Simulation summary

At the DFT-PBEsol level, HfZrTi2O8 (Pm) (+1% uniaxial strain along [001]) shows an E_strain of 0.223 meV atom⁻¹ and a tension-positive uniaxial stress of 0.415 GPa.

At the DFT-PBE level, body-centered tetragonal zinc(II) oxide (uniaxially strained by +1% along [001]) (remark: doubtful) shows a static dielectric constant of 10.4. Experimentally, unstrained ZnO (wurtzite, P63mc) has a static permittivity of 8.5 (298 K).

At the mBJ level, ordered Mg0.5Zn0.5O (No. 8) shows a theoretical band gap of 3.78 eV. As measured, Mg0.5Zn0.5O (alloy) has a band gap of 4.5 eV (film, metastable solid solution).

According to r2SCAN+rVV10, Sn3ZnO4 (Pmm2) has a theoretical band gap of 0.66 eV.

According to rSCAN, PtZnAl (F-43m) has a mean atomic volume of 17.1 Å³/atom.

According to DFT-PBEsol, hcp ruthenium metal (No. 194) has a mean atomic volume of 13.2 Å³/atom. Experiment gives Ru (P63/mmc) a volume of 13.57 Å³/atom (diffraction).

At the TPSS level, HfZrSnGeO8 (I-4) shows a theoretical smallest valence-to-conduction band gap at the same k-point of 3.759 eV.

According to PBE+D3(BJ), CuAsBr4 (No. 12) (at 1.5 GPa) has a longest Br–neighbour distance in the first coordination sphere of 2.743 angstrom and a volumetric strain of -6.451 %.

According to r2SCAN+D3(BJ), ordered InSb0.75P0.25 (No. 215) has a formation enthalpy of -0.21 eV/atom.

According to HSEsol, ScGaO3 (scandium gallium oxide) (No. 8) has a theoretical smallest valence-to-conduction band gap at the same k-point of 4.467 eV.

According to PET-OMat-S (machine-learned potential), Pt2GeNi (No. 31) (remark: without LO-TO splitting) has a maximum zone-center phonon frequency (no LO-TO splitting) of 223 1/cm.

According to DFT-PBEsol, Ni2Cu3 (C2/m) (+0.75% biaxial strain in the (100) plane) has an E_strain of 1.038 meV atom⁻¹ and an average in-plane stress (tensile positive) of 2.266 GPa.